r²SCAN+U gives trigonal MgMnZr₂O₅N (space group #157) a calculated minimum direct energy gap of 0.76 eV.

HSE06 gives trigonal BaIr₂O₆ (space group #162) a calculated minimum direct energy gap of 1.38 eV.

r²SCAN gives monoclinic ordered Hg₀.₄Zn₀.₆Te (space group #5) a calculated minimum direct energy gap of 0.77 eV.

HSE06 gives orthorhombic NaCuMn₂Se₃ (space group #63) a calculated minimum direct energy gap of 1.65 eV.

Measurements on GaTe (P63/mmc) find a smallest direct gap of 1.45 eV (film, optical transmission). r²SCAN+rVV10 predicts that h-GaTe (no spin) has a calculated minimum direct energy gap of 1.15 eV.

In the lab, GeSe0.75S0.25 (alloy, Pnma) shows a band gap of 1.27 eV (nanostructure, diffuse reflectance). HSE06 predicts that triclinic ordered GeSe₀.₇₅S₀.₂₅ (space group #2) has a calculated minimum direct energy gap of 1.45 eV and a calculated Eg^SOC of 1.43 eV.

HSE06 predicts that orthorhombic MgSnSb₂ (space group #33) has a calculated minimum direct energy gap of 1.09 eV and a calculated Eg^SOC of 0.86 eV.

r²SCAN+rVV10 predicts that Ba5Bi2O2 (space group P4/mmm) has a calculated minimum direct energy gap of 0.48 eV.

r²SCANh gives tetragonal GaIrWO₆ (space group #102) a calculated minimum direct energy gap of 1.73 eV, a calculated Eg^SOC of 1.49 eV, a density ρ of 9.50 g/cm^3 and an energy above the convex hull of competing phases of 65 meV per atom.

r²SCAN+rVV10 gives Mg5In2S8 (space group P-3m1) a calculated minimum direct energy gap of 1.91 eV.

r²SCAN gives orthorhombic AlBN₂ (space group #26) a calculated minimum direct energy gap of 3.99 eV.

HSE06 predicts that triclinic AgOF (space group #2) has a calculated minimum direct energy gap of 2.04 eV.

HSE06 gives rhombohedral ordered Sn₀.₈Ge₀.₂S₂ (space group #166) a calculated minimum direct energy gap of 1.41 eV.

r²SCAN gives monoclinic Dy₂PdGeO₆ (space group #15) (remark: 4f levels left out) a calculated minimum direct energy gap of 1.33 eV.

r²SCAN+rVV10 predicts that NbTeF2 (space group Immm) has a calculated minimum direct energy gap of 0.47 eV.

HSE06 gives B5C38N5 (space group Cm) a calculated minimum direct energy gap of 0.33 eV.

HSE06 gives tetragonal GaV₂O₄ (space group #119) a calculated minimum direct energy gap of 1.07 eV, a density ρ of 5.37 g/cm^3 and an energy above the convex hull of competing phases of -12 meV per atom.

r²SCAN gives monoclinic MgIn₂SiN₄ (space group #14) a calculated minimum direct energy gap of 1.93 eV.

r²SCAN+rVV10 gives monoclinic La₂BiS₅ (space group #11) a calculated minimum direct energy gap of 1.53 eV.

HSE06 gives orthorhombic Cs₄(CN)Cl₃ (space group #39) a calculated minimum direct energy gap of 6.20 eV.

HSE06 gives orthorhombic ScSBr (space group #59) a calculated minimum direct energy gap of 3.11 eV.

HSEsol gives hexagonal Cs₅K₁₉Te₁₂ (space group #189) a calculated minimum direct energy gap of 2.58 eV and a density ρ of 3.13 g/cm^3.

r²SCAN+rVV10 predicts that LaY3O6 (space group Ia-3) (no spin) has a calculated minimum direct energy gap of 4.53 eV.

HSE06 predicts that monoclinic K₃NaRu₂O₈ (space group #15) has a calculated minimum direct energy gap of 2.47 eV.